DFT results

| crystal | symmetry | case | method | remark | mean atomic volume [Å^3/atom] | experimental value |
|---|---|---|---|---|---|---|
| cubic NiNbMo2 | Fm-3m, #225 | - | r2SCAN | - | 15.0 | - |
| orthorhombic ZrSiCSn | Pmm2, #25 | - | PBE | - | 18.9 | - |
| L10 NiFe | P4/mmm | at 15 GPa | SevenNet-l3i5 (machine-learned potential) | - | 10.4 | NiFe (P4/mmm) at ambient pressure: volume = 11.49 Å³/atom (diffraction) |
| rhombohedral BiInCr2O6 | R3, #146 | - | PBE+U | - | 12.1 | - |
| α-Ti | P63/mmc | -2.4% biaxial strain in the (10-10) plane | GFN1-xTB (tight binding) | - | 17.8 | unstrained Ti (P63/mmc): volume = 17.64 Å³/atom (diffraction) |
| orthorhombic SnGePbSiO8 | Imm2, #44 | - | PBEsol | - | 10.8 | - |
| K2AgF4 | Cmmm | - | PBEsol | doubtful: it relaxed to a cell whose proportions differ from the given one's by over 8% | 17.9 | K2AgF4 (Cmce): volume = 17.95 Å³/atom (200 K, diffraction) |
| rhombohedral Ga6AlP7 | R3m, #160 | +2% uniaxial deformation along [11-20] | GFN1-xTB (tight binding) | - | 22.6 | - |
| NiAs-type NiSb | - | ε_biax = -2% in the (0001) plane | r2SCAN | - | 16.7 | unstrained NiSb (P63/mmc): volume = 17.28 Å³/atom (diffraction) |
| tetragonal InS | I4/mcm, #140 | -1.5% uniaxial deformation along [110] | PET-MAD-S 1.6 (machine-learned potential) | - | 25.4 | unstrained InS (Pnnm): volume = 23.29 Å³/atom (diffraction) |
| hexagonal YCuAl | P-62m, #189 | - | SevenNet-l3i5 (machine-learned potential) | - | 19.2 | - |
| tetragonal Hf2AgCd | P4mm, #99 | ε_biax = -1.5% in the (001) plane | PW91 | - | 20.7 | - |